Simulation summary

Compound & Space group & Case & Functional & Result & measured \\
\hline
Cd3Hg3S5Se & P3m1 & -3% biaxial strain in the (0001) plane & PBEsol & energy difference ΔE with respect to the unstrained lattice 14.02 meV/atom; direction-averaged in-plane stress σ_ip (positive for tension) -2.790 GPa & - \\
BP & P6̄m2 & +2% biaxial strain parallel to (0001) & GFN1-xTB (tight binding) & V/N 16 A^3/atom & unstrained BP (F-43m): volume 11.77 Å³/atom (diffraction) \\